Calculated properties

Task: estimate the GGA-PBE result for the (100) face of ordered Cd0.2Zn0.8S0.2Se0.8 (Imm2, orthorhombic) (thickness t = 6.1 Å).
Answer: ⟨dNN⟩ 2.410 Å, geometric slab thickness excluding atomic radii 4.392 Å and closest atom–atom distance 2.280 Å

Q: What does GGA-PBE give for a neutral oxygen vacancy (5-fold site) in orthorhombic perovskite potassium niobate (supercell size: 30 atoms) (remark: doubtful: the moment doesn't fit the electron count, so bands are partly filled on this k-mesh)?
A: The net spin magnetic moment per cell is 0.577 μB and the highest spin moment of any atom is 0.208 μB.

Q: What does GGA-PBEsol give for the (101) face of tetragonal hafnium oxide (thickness t = 11.9 Å)?
A: The conduction band minimum below the vacuum level is 2.8 eV.
Experiment gives HfO2 (phase not stated) an electron affinity of 2.7 eV.

Task: estimate the GGA-PBE result for scotlandite (lead sulfite).
Answer: theoretical band-gap energy 3.4 eV

Q: What does GGA-PBE give for substitutional cadmium on the zinc site in chalcopyrite zinc germanium arsenide (substitution level 1/8)?
A: The energy of substitution is 0.4 eV.

Q: What does GGA-PBEsol give for In substituting for Zn (site 3 of 3) in CdZn3Se2Te2 (Pm) (1 in 12)?
A: The a-axis lattice constant is 7.378 Å, the unit-cell parameter b is 4.264 Å, the length of lattice vector c is 7.354 Å, the ⟨dNN⟩ (dopant site, 4-fold coordination) is 2.810 Å and the relative change in volume per atom is 2.343 %.

Task: estimate the PET-OMat-S (machine-learned potential) result for CoFeNi (I4mm, tetragonal).
Answer: single-crystal elastic constant C44 84.08 GPa, ν (Hill average) 0.351, speed of sound (longitudinal, polycrystalline) 5.348 km s⁻¹, polycrystalline shear wave velocity 2.566 km s⁻¹ and ΘD (elastic) 384.8 K
In experiments on CoFeNi (alloy, Fm-3m), the Poisson's ratio is 0.34 (isotropic average from single-crystal sound velocities).

Task: estimate the GGA-PBEsol result for the (001) face of GaLuO3 (C2/m, monoclinic) (thickness t = 6.0 Å).
Answer: ⟨dNN⟩ 1.888 Å, geometric slab thickness excluding atomic radii 4.718 Å and closest atom–atom distance 1.778 Å

Q: What does WC give for Ga2B4GeP5 (P3m1) (far pair)?
A: The theoretical energy gap between occupied and unoccupied states is 0.000 eV.

Task: estimate the GGA-PBEsol result for substitutional carbon on the nitrogen site (site 2 of 4) in N8Sc7Y (P2/m, monoclinic) (substitution level 1/16).
Answer: energy of substitution 4.1 eV

Q: What does PBE0@PBE give for ordered Si1.5Ge0.5N2O (P1, triclinic)?
A: The theoretical band-gap energy is 6.4 eV.

Q: What does PBE+D3(BJ) give for substitutional selenium on the iodine site (site 1 of 2) in 4H-cadmium iodide (P63mc, hexagonal) (substitution level 1/16)?
A: The a-axis lattice constant is 4.207 Å, the length of lattice vector c is 13.60 Å, the ⟨dNN⟩ (dopant site, 3-fold coordination) is 2.716 Å and the relative change in volume per atom is -1.958 %.

Q: What does r2SCAN+D3(BJ) give for a neutral oxygen vacancy (site 3 of 4) in lithium orthosilicate (P-1, triclinic) (54-atom simulation cell, with respect to the elemental phases) (remark: doubtful: it includes the strain energy of another functional's geometry)?
A: The defect formation energy is 6.7 eV.

Task: estimate the DFT-LDA result for the (111) face of L12 NiPt3 (Pm-3m, cubic) (thickness t = 9.0 Å) (remark: not the ground state).
Answer: theoretical band-gap energy 0.0 eV

Task: estimate the r2SCAN meta-GGA result for a neutral oxygen vacancy in delafossite CuLaO2 (R-3m, rhombohedral) (32-atom simulation cell, with respect to the elemental phases) (remark: doubtful: it includes the strain energy of another functional's geometry).
Answer: defect formation energy 5.5 eV

Q: What does RPBE give for the (11-20) surface of Hg2SSe (P3m1) (6.4 Å film)?
A: The conduction band minimum below the vacuum level is 4.2 eV.